DFT results

compound & space group & system & method & calculated energy band gap [eV] & measured \\
\hline
MgAc2O4(100) surface & I4/mmm & slab thickness = 3.9 Å & DFT-PBEsol & 2.62 & - \\
YbFeGe(010) surface & C2/m & slab thickness = 4.1 Å & DFT-PBEsol & 0.00 & - \\
Ti6Al2O(0001) surface & P-3m1 & slab thickness = 18.5 Å & DFT-r2SCAN & 0.00 & - \\
MgO (magnesium monoxide) & P63mc & - & DFT-HSE06 & 5.24 & MgO (Fm-3m): band gap 7.8 eV \\